When Ga₄Al₂N₅P [Cm, monoclinic] is calculated with HSE06, the computed width of the largest electronic gap close to E_F is 0.981 eV and the computed energy gap between occupied and unoccupied states is 0.981 eV.

As measured, HInO2 (Pmn21) has an optical gap of 3.7 eV (at an unstated temperature, by diffuse reflectance, on a powder). We ran r2SCAN on HInO₂ [P2₁3, cubic] and found that its computed width of the largest electronic gap close to E_F is 2.369 eV and its computed energy gap between occupied and unoccupied states is 2.369 eV.

When an yttrium atom occupying a lanthanum lattice site (site 1 of 4) in H-type lanthanum disilicate (on 1 of 8 sublattice sites) is calculated with PBEsol0, the computed width of the largest electronic gap close to E_F is 7.330 eV and the computed energy gap between occupied and unoccupied states is 7.330 eV.

When Rb₂CaNiF₆ [Fm-3m, cubic] is calculated with r²SCAN+rVV10, the computed width of the largest electronic gap close to E_F is 3.594 eV and the computed energy gap between occupied and unoccupied states is 3.594 eV.

When P substituting for S (2-fold site) in Tl4ZrS4 [C2/m] (1 in 12) is calculated with HSE06, the computed width of the largest electronic gap close to E_F is 1.364 eV and the computed energy gap between occupied and unoccupied states is 0.000 eV.

In the lab, undoped ZnO (zinc blende, F-43m) shows a band gap of 3.27 eV. When Pb substituting for Zn in ZnO [F-43m] (6.25% Pb) is calculated with mBEEF, the computed width of the largest electronic gap close to E_F is 1.602 eV and the computed energy gap between occupied and unoccupied states is 1.602 eV.

We ran HSE06 on BaCu2O4 [I41/a] and found that its computed width of the largest electronic gap close to E_F is 2.009 eV and its computed energy gap between occupied and unoccupied states is 2.009 eV.

We ran HSE06 on a neutral Ge vacancy (site 4 of 6) in Ge6SSe4Te [P1] (24-atom cell) and found that its computed width of the largest electronic gap close to E_F is 0.503 eV and its computed energy gap between occupied and unoccupied states is 0.000 eV.

When a cadmium atom occupying a zinc lattice site in Ba₂ZnO₂Cl₂ [C2/m, monoclinic] (on 1 of 6 sublattice sites) is calculated with PBEsol, the computed width of the largest electronic gap close to E_F is 3.830 eV and the computed energy gap between occupied and unoccupied states is 3.830 eV.

We ran BEEF-vdW on a neutral K interstitial in KAgSiF6 [P312] (27-atom cell) and found that its computed width of the largest electronic gap close to E_F is 2.631 eV and its computed energy gap between occupied and unoccupied states is 0.000 eV.

When an arsenic atom occupying a sulfur lattice site (site 4 of 4) in RbSbS₂ [P-1, triclinic] (on 1 of 16 sublattice sites) is calculated with HSE06, the computed width of the largest electronic gap close to E_F is 1.178 eV, the computed energy gap between occupied and unoccupied states is 1.178 eV and the M_tot per cell is 1 μ_B.

Experimentally, ZnSnP2 (I-42d) has a band gap of 1.66 eV (298 K, direct). We ran TASK on chalcopyrite zinc tin phosphide and found that its computed width of the largest electronic gap close to E_F is 1.869 eV and its computed energy gap between occupied and unoccupied states is 1.869 eV.